Simulation summary

1. tetragonal SrTiO<sub>3</sub>, +2% uniaxial strain along [001]: rigid-ion Morse (force field) (remark: doubtful) average volume per atom 12.2 Å³/atom [measured: unstrained SrTiO3 (I4/mcm): volume 11.84 Å³/atom (diffraction)]
2. PbFe2ZrO6 [P4/mmm], at 6 GPa: DFT (PBEsol) average DOS within approximately ±0.2 eV of the Fermi level 0.545 states/eV per atom, largest atomic spin magnetic moment 1.634 Bohr magnetons
3. GeSi<sub>3</sub> [P3m1], +1.6% uniaxial strain along [0001], other dimensions held: DFT (PBE) calculated minimum direct band gap 0.689 eV
4. InScSeTe<sub>2</sub>, 2D form: DFT (PBE) ionization potential 5.18 eV
5. Mn<sub>2</sub>OS [P-6m2], at 10 GPa: DFT (PBEsol) average volume per atom 10.1 Å³/atom
6. ScInN<sub>2</sub> [C2/m]: DFT (PBE) average volume per atom 12.3 Å³/atom
7. FePt<sub>3</sub>Ni<sub>2</sub> [P2/m]: DFT (PBEsol) length of lattice vector a 7.732 Å, lattice parameter b 2.678 Å, lattice constant c 8.051 Å, density ρ 16.11 g cm⁻³, mean nearest-neighbour distance 2.608 Å, β (conventional cell) 110.3 deg
8. perovskite BaZrS<sub>3</sub> [Pnma], -3% biaxial strain in the (010) plane: DFT (PBE) orientationally averaged effective hole mass (harmonic average) 0.433 m0
9. CdMnTe2 [Cm], +2.25% shear strain between [100] and [010]: vdW-DF2 largest atomic spin magnetic moment 4.428 Bohr magnetons, energy relative to the unstrained structure 0.683 meV atom⁻¹, shear component of the stress tensor 0.256 GPa
10. TaWS<sub>2</sub>Se<sub>2</sub> [P-6m2], +1.5% biaxial strain in the (0001) plane: optB88-vdW average DOS within approximately ±0.2 eV of the Fermi level 0.472 states/eV per atom, energy relative to the unstrained structure 6.643 meV atom⁻¹, mean in-plane stress σ<sub>∥</sub> (positive = tensile) 3.356 GPa
11. Ga2TeSe [P-6m2], P-6m2 order with 5% unlike pairs: PBE+D3(BJ) calculated electronic band gap 0.37 eV [measured: GaTe0.5Se0.5 (alloy, monoclinic, C2/m): band gap 1.8 eV (nanostructure, photoluminescence)]
12. CoCu<sub>5</sub>Sn<sub>6</sub> [P-3m1]: DFT (PBEsol) incompressibility 107 GPa
13. rock-salt CsF [Fm-3m]: PET-OMAD-S (machine-learned potential) average volume per atom 26.3 Å³/atom [measured: volume 27.11 Å³/atom (diffraction)]
14. Li<sub>4</sub>WO<sub>4</sub> [I4/mmm]: DFT (r2SCAN) (remark: doubtful: it includes the strain energy of another functional's geometry) ΔH<sub>f</sub> -2.04 eV atom⁻¹
15. Ni<sub>3</sub>Sn<sub>2</sub>Bi<sub>2</sub> [Cm], at 6 GPa: DFT (PBEsol) first-shell Bi bond distance (max.) 2.751 Å, ΔV/V -5.087 %
16. RuMn [Pm-3m]: DFT (PBE) incompressibility 210 GPa
17. Sc<sub>2</sub>InGaS<sub>6</sub> [R3]: DFT (r2SCAN) ΔH<sub>f</sub> -1.40 eV atom⁻¹
18. CaSnZr<sub>2</sub>O<sub>6</sub> [Pmm2]: MACE-MPA-0 (machine-learned potential) (remark: doubtful: it relaxed to a cell whose proportions differ from the given one's by over 8%) incompressibility 80 GPa
19. SiSn [I-4m2]: DFT (PBE) length of lattice vector a 5.354 Å, lattice constant c 3.063 Å, density ρ 5.552 g cm⁻³, mean nearest-neighbour distance 2.784 Å
20. Pb<sub>2</sub>InNbO<sub>6</sub> [Amm2]: MACE-MPA-0 (machine-learned potential) Voigt–Reuss–Hill shear modulus 31.25 GPa, E<sub>VRH</sub> 83.12 GPa
21. KTlTeCl6 [P42/mmc], at 1.5 GPa: PET-OMat-S (machine-learned potential) average volume per atom 28.3 Å³/atom
22. Pb<sub>3</sub>ZrTi<sub>2</sub>O<sub>9</sub> [P-3m1]: r2SCAN+rVV10 orientationally averaged effective hole mass (harmonic average) 0.496 m0
23. PbSrHfSnO<sub>6</sub> [P4/mmm]: DFT (PBEsol) ΔH<sub>f</sub> -2.45 eV atom⁻¹
24. Y<sub>3</sub>LuO<sub>6</sub> [R3], +2.4% biaxial strain in the (0001) plane: SevenNet-0 (machine-learned potential) energy relative to the unstrained structure 14.45 meV atom⁻¹, mean in-plane stress σ<sub>∥</sub> (positive = tensile) 6.573 GPa